DFT results

According to r2SCAN, ordered Hf0.25Zr0.75C (space group I4/mmm, no. 139) has a calculated energy band gap of 0.00 eV.
According to LDA, SnPb3C2Ge2 (space group Pmm2) (-1.6% biaxial strain in the (001) plane) has a calculated energy band gap of 0.00 eV.
At the mBEEF level, LiC2O2 (space group C2/m) (+2% biaxial strain in the (010) plane) shows a calculated energy band gap of 2.68 eV.
At the r2SCAN level, intermetallic PtAu2Zn (space group P4mm, no. 99) shows a calculated energy band gap of 0.00 eV.
As measured, ScNbO4 (monoclinic wolframite-type, P2/c) has a band gap of 4.8 eV (powder, UV-vis diffuse reflectance). At the GW (G0W0 from PBEsol) level, ScNbO4 (space group C2/m) shows a calculated energy band gap of 5.17 eV.
According to LAK, AlPbO3 (aluminum lead oxide) (space group P-31m, no. 162) (+1% uniaxial strain along [11-20]) has a calculated energy band gap of 0.73 eV.
At the PBEsol level, Ti2CuAl3 (space group R-3m) shows a calculated energy band gap of 0.00 eV.
According to HSE06+D3(BJ), InGeSbS (space group P3m1, no. 156) (on the lattice of InGeAsS) has a calculated energy band gap of 0.49 eV.
At the PBEsol level, ordered Ti0.75Zr0.25C (space group P-6m2, no. 187) shows a calculated energy band gap of 0.00 eV.
At the r²SCAN-L level, ordered In0.75Ga0.25Se0.75S0.25 (space group Cm, no. 8) (+1% uniaxial strain along [001]) shows a calculated energy band gap of 0.82 eV.
According to PBEsol, CdZnTe2 (space group Pmc21) has a calculated energy band gap of 0.87 eV.
Measurements on unstrained MgBi2O6 (trirutile, P42/mnm) find a band gap of 1.61 eV. At the HSE06 level, MgBi2O6 (space group P42/mnm) (+1% uniaxial strain along [001]) shows a calculated energy band gap of 0.97 eV.
According to r2SCAN, Ti2NbMoN2 (titanium niobium molybdenum nitride) (space group Imm2, no. 44) (on the lattice of Ti2VMoN2) has a calculated energy band gap of 0.00 eV.
According to HSE06, ordered Al0.5Ga1.5NAs (space group P3m1, no. 156) (at 4 GPa) has a calculated energy band gap of 0.00 eV.
At the r²SCAN+rVV10 level, AgMnInTe3 (space group P1) (+3% biaxial strain in the (100) plane, other dimensions held) shows a calculated energy band gap of 0.65 eV.
In the lab, Zn3V2O8 (Cmce) shows a band gap of 2.96 eV (powder, UV-vis absorption edge with integrating sphere). At the HSE06 level, alpha-Zn3V2O8 shows a calculated energy band gap of 4.51 eV.